Calculated properties

When WReO6 [P4/mmm] is calculated with PET-OMAD-S (machine-learned potential), the G_VRH is 126.3 GPa and the E_Hill is 322.5 GPa.
When Li2NbO6Ta [R3] is calculated with PBE0, the calculated E_gap is 5.69 eV.
When dicesium tin hexaiodide [Fm-3m] (-1% equibiaxial strain in (110)) is calculated with PBE+D3, the lowest ω_opt(Γ) (< 0 if imaginary) is 17.31 1/cm.
When ordered MoSe1.5Te0.5 [Imm2] (+3% equibiaxial strain in (010)) is calculated with MACE-MPA-0+D3(BJ) (machine-learned potential), the cell volume per atom is 22.3 Å³ per atom.
When Al4CoNiRh2 [I4mm] is calculated with optB88-vdW, the calculated E_gap is 0.00 eV.
When Fe2Pt3Ni3 [Cmmm] is calculated with MACE-MPA-0 (machine-learned potential), the cell volume per atom is 13.2 Å³ per atom.
We ran PET-OMat-S (machine-learned potential) on NiRuSi2 [P4/mmm] (under 6 GPa pressure) (remark: without LO-TO splitting) and found that its highest-frequency Γ mode without LO–TO splitting is 452 1/cm.
When Ni3O8SnTe [Fdd2] is calculated with PBE+U, the cell volume per atom is 12.1 Å³ per atom.
When Ca2ZrTiO6 [P4/mmm] is calculated with PBE (remark: doubtful: it includes the strain energy of another functional's geometry), the ΔH_f is -3.09 eV per atom.
When AlF5Fe [Immm] (+2.25% [010] uniaxial strain) is calculated with vdW-DF2, the cell volume per atom is 12.9 Å³ per atom. As measured, unstrained AlF5Fe (Immm) has a volume of 11.71 Å³/atom (diffraction).
When PbGe2Te3 [P-3m1] (+0.5% biaxial strain in the (0001) plane) is calculated with WC, the calculated min. direct gap is 0.575 eV.
When BiSbSe3 [Cc] is calculated with PBE (remark: without LO-TO splitting), the highest-frequency Γ mode without LO–TO splitting is 190 1/cm.
When Cd4SeTe3 [R3m] is calculated with PBE, the calculated E_gap is 0.28 eV.
When low quartz (silicon(IV) oxide) (+1% equibiaxial strain in (0001)) is calculated with Vashishta (force field), the cell volume per atom is 12.8 Å³ per atom. In experiments on unstrained SiO2 (P3221), the volume is 12.56 Å³/atom (diffraction).
When CPTa2 [P63/mmc] is calculated with LAK, the average DOS within approximately ±0.2 eV of the Fermi level is 0.286 states/eV per atom.
When Ge2LaPd2 [I4/mmm] (+3% [100] uniaxial strain) is calculated with PBEsol, the average DOS within approximately ±0.2 eV of the Fermi level is 0.540 states/eV per atom, the energy relative to the unstrained structure is 5.654 meV per atom and the applied uniaxial stress (σ > 0 for tension) is 3.449 GPa.